First-principles data

When unstrained TiO2 (anatase, I41/amd) is measured, the electron mass is 1 m_e (approximate). At the RPBE level, brookite TiO2 (biaxially strained by +1% in the (001) plane) shows an average electron effective mass of 1.71 m₀. At the PBE+D3(BJ) level, TaSn2S3Se3 (P3m1) (external pressure of 0.5 GPa) shows a calculated VBM–CBM gap of 0.00 eV. According to r²SCAN, SiC7 (P-43m) (biaxially strained by +2.4% in the (001) plane) (remark: without LO-TO splitting) has an ω_max(Γ) of 1210 cm⁻¹. According to MACE-MPA-0 (machine-learned potential), GaAlN2 (Ima2) has a mean atomic volume of 11.2 Å³/atom. At the PET-OMAD-S (machine-learned potential) level, MgZnO2 (P-4m2) (under +5.4% shear between [100] and [001]) shows an elastic strain energy of 7.005 meV per atom and a shear component of the stress tensor of 3.514 GPa. Measurements on unstrained GaN (wurtzite, P63mc) find an electron mass of 0.2 m_e (at band edge). According to GGA-PBEsol, GaN (biaxially strained by +1% in the (0001) plane) has an average electron effective mass of 0.16 m₀. According to r²SCAN, Sr2FeTaO6 (P4/mmm) (+0.8% strain applied along the [100] axis) has a net spin moment of 0.47 Bohr magnetons per atom. According to MACE-MPA-0 (machine-learned potential), Ga2Al3P2As3 (R3m) has a bulk modulus B_0 of 82 GPa. At the optB88-vdW level, Mn2Fe2Co (Cm) (biaxially strained by +3.6% in the (001) plane) (remark: doubtful) shows a DOS near E_F (about ±0.2 eV) of 1.528 states/eV per atom, a spin polarisation in the vicinity of the Fermi level of -9.02 % and a maximum local spin moment of 1.406 μ_B. According to WC, GePSe3 (C2/m) has an average electron effective mass of 0.19 m₀. According to GGA-PBE, RbNaPtI6 (F-43m) (remark: doubtful: the gap is so narrow that the bands may be inverted) has a directional harmonic mean hole mass ⟨1/m_h*⟩⁻¹ of 0.725 m₀. At the GGA-PBEsol level, LiLaW2O8 (I-4) (biaxially strained by -2% in the (001) plane) shows a unit-cell parameter a of 5.191 Å, a c lattice constant of 11.43 Å, a D_calc of 6.917 g cm⁻³, a mean nearest-neighbour (NN) spacing of 1.904 Å, a shortest W–X distance (X in the first shell) of 1.798 Å and a maximum first-shell bond length around tungsten of 1.800 Å. According to PET-OMat-S (machine-learned potential), Hf2ZrTiO8 (P-42m) (+1.5% biaxial strain in the (001) plane, other dimensions held) has a min. optical phonon freq. at Γ (imag. as negative) of 82.28 cm⁻¹. According to r²SCAN, GeBiSbSe4 (R3m) (remark: doubtful: it includes the strain energy of another functional's geometry) has a formation energy per atom of -0.26 eV/atom. At the rigid-ion Morse (force field) level, MgZnSn2O6 (R3) shows a bulk modulus B_0 of 149 GPa. At the MACE-MPA-0 (machine-learned potential) level, CoRuNi2Si4 (Pm) shows a VRH shear modulus G of 84.37 GPa and a Young's modulus (Voigt–Reuss–Hill average) of 216.9 GPa. According to GGA-PBE, Ba2ZnB6O12 (R-3) has an average electron effective mass of 0.54 m₀. At the GGA-PBEsol level, Li2RhGaO4 (P-3m1) shows a mean atomic volume of 11.2 Å³/atom. At the r²SCAN level, Cs2MnSe2O6 (R-3m) shows a net spin moment of 0.00 Bohr magnetons per atom. At the GGA-PBE level, a 2D sheet of WSeTe (in-plane strain: +1.5%, biaxial) shows an elastic strain energy of 5.594 meV per atom and a mean normal membrane stress (tension positive) of 1.705 N/m. At the rev-vdW-DF2 level, InBN2 (Pmmn) shows a calculated VBM–CBM gap of 0.56 eV. At the GGA-PBE level, AuAlSb4O12 (P2/m) shows a formation energy per atom of -1.22 eV/atom. According to GGA-PBEsol, a 2D sheet of TaRe2S5Se (remark: doubtful: the average over energy may be far from the value at the Fermi level itself, and can even change the other way) has a DOS near E_F (about ±0.2 eV) of 0.397 states/eV per atom. At the GGA-PBE level, Rb3Bi (Fm-3m) (external pressure of 2 GPa) shows an average electron effective mass of 0.08 m₀. In the lab, unstrained CuBr (F-43m) shows a volume of 23.09 Å³/atom (diffraction). At the GFN1-xTB (tight binding) level, γ-CuBr (biaxially strained by +2% in the (111) plane) shows a mean atomic volume of 25.0 Å³/atom. At the PET-OMat-S (machine-learned potential) level, Sc2NiFeO6 (R3) (remark: without LO-TO splitting) shows an ω_max(Γ) of 587 cm⁻¹. At the MACE-MPA-0 (machine-learned potential) level, Ru3Pt (Pm-3m) (cell parameters taken from Fe3Pt) shows a bulk modulus B_0 of 520 GPa. According to LDA, antiperovskite Sr3NSb (Pm-3m) has a mean atomic volume of 26.2 Å³/atom. According to MACE-MPA-0+D3(BJ) (machine-learned potential), SnSiO4 (F-43m) has a bulk modulus B_0 of 103 GPa. According to rigid-ion Morse (force field), Ba2SrZr3O9 (P4/mmm) has a mean atomic volume of 14.6 Å³/atom. At the GFN1-xTB (tight binding) level, InAlP2 (P-4m2) (biaxially strained by +0.8% in the (001) plane) (remark: without LO-TO splitting) shows an ω_max(Γ) of 362 cm⁻¹. At the GGA-PBEsol level, Li2FeO3 (Cmc21) (biaxially strained by +1% in the (100) plane) shows an average electron effective mass of 4.03 m₀.